* PdAgZnGa (space group F-43m): optB88-vdW formation energy -0.2 eV per atom
* Sr5LaN4 (space group C2/m): PET-MAD-S 1.6 (machine-learned potential) (remark: without LO-TO splitting) highest zone-center phonon frequency 428 cm⁻¹
* LaY3Si4 (space group Amm2), Amm2 configuration, 50% heteroatomic pairs: DFT (PBEsol) computed band gap 0.0 eV
* Sc3As2Se (space group P-3m1), uniaxial strain ∥ [11-20]: +1%: DFT (r2SCAN) mean transverse strain -0.241 %
* CoCu5Pd3 (space group Imm2), under 5 GPa: DFT (PBEsol) density of states within about 0.2 eV of the Fermi level 0.941 states/eV per atom, spin polarisation near the Fermi level -65.37 %, largest spin moment on one atom 1.724 μB
* Cs2BaTe2 (space group Ibam): DFT (r2SCAN) formation energy -1.5 eV per atom
* Ba2MoO5 (space group I4mm): hybrid DFT (HSE06) (remark: doubtful) hole mass (harmonic mean over directions) 3.801 m_e
* Y2WMoSi2C (space group Cm): DFT (r2SCAN) lattice constant a 11.07 Å, lattice constant b 3.833 Å, lattice constant c 7.130 Å, density 7.094 g/cm³, mean distance to the nearest neighbour 2.305 Å, β of the conventional cell 125.6 °
* Zn2GeTiP4 (space group I-4): SevenNet-0 (machine-learned potential) volume 21 Å³ per atom
* Ta2Co3NiSi6 (space group R3m), under 12 GPa: MS0 computed band gap 0.0 eV
* SeBr3 (space group Cm), under 1 GPa: PET-OMat-S+D3(BJ) (machine-learned potential) volume 29 Å³ per atom
* MgIn2SnO6 (space group P-3m1), constrained to the MgGa2SnO6 lattice: HSE06+D3 computed smallest direct gap 2.350 eV, median energy of the optical transitions 10.54 eV
* B4P3As (space group Amm2), constrained to the B4P3Sb lattice: GFN1-xTB (tight binding) elastic Debye temperature 827.8 K
* SnPAs2 (space group R3m): r2SCAN+rVV10 formation energy 0.2 eV per atom
* Mg2Y6N (space group Fm-3m), biaxially strained by -1.6% in the (001) plane: PBEsol+D3(BJ) volume 24 Å³ per atom
* Ta4VCr5 (space group P4/mmm): DFT (PBEsol) elastic constant C33 387.3 GPa, elastic constant C44 35.51 GPa, Poisson's ratio (Hill average) 0.384, longitudinal speed of sound in a polycrystal 5.045 km/s, transverse speed of sound in a polycrystal 2.191 km/s, elastic Debye temperature 306.4 K
* rorisite (CaFCl) (space group P4/nmm), -1.2% biaxial strain in the (001) plane: hybrid DFT (HSE06) lattice constant a 3.837 Å, lattice constant c 7.091 Å, density 3.007 g/cm³, mean distance to the nearest neighbour 2.543 Å, shortest distance from Cl to its first shell of neighbours 2.942 Å, longest distance from Cl to its first shell of neighbours 3.446 Å [observed: unstrained CaFCl (P4/nmm): a = 3.89, c = 6.81 Å (X-ray diffraction)]
* Y2MnNi4As3 (space group P-4m2): DFT (PBEsol) lattice constant a 3.929 Å, lattice constant c 9.828 Å, density 7.577 g/cm³, mean distance to the nearest neighbour 2.456 Å
* Hg2SnS2Te (space group P3m1): PET-MAD-S 1.6 (machine-learned potential) volume 24 Å³ per atom
* baddeleyite-type HfO2, [010], [001] shear strain component = +4.5%: LMBJ mean electron effective mass 1.59 electron masses
* BaFeRhO6 (space group P312): MACE-MPA-0 (machine-learned potential) volume 15 Å³ per atom
* V4CrS4 (space group I4/m): DFT (PBEsol) density of states within about 0.2 eV of the Fermi level 0.664 states/eV per atom
* CaPb2SnTe3S (space group Pm): DFT-LDA (remark: doubtful: it includes the strain energy of another functional's geometry) formation energy -0.7 eV per atom
* Zn2SiO4-V (space group Imma), biaxially strained by -3% in the (001) plane: PET-OMAD-S (machine-learned potential) volume 10 Å³ per atom [observed: unstrained Zn2SiO4 (Imma): volume 9.90 Å³/atom (diffraction)]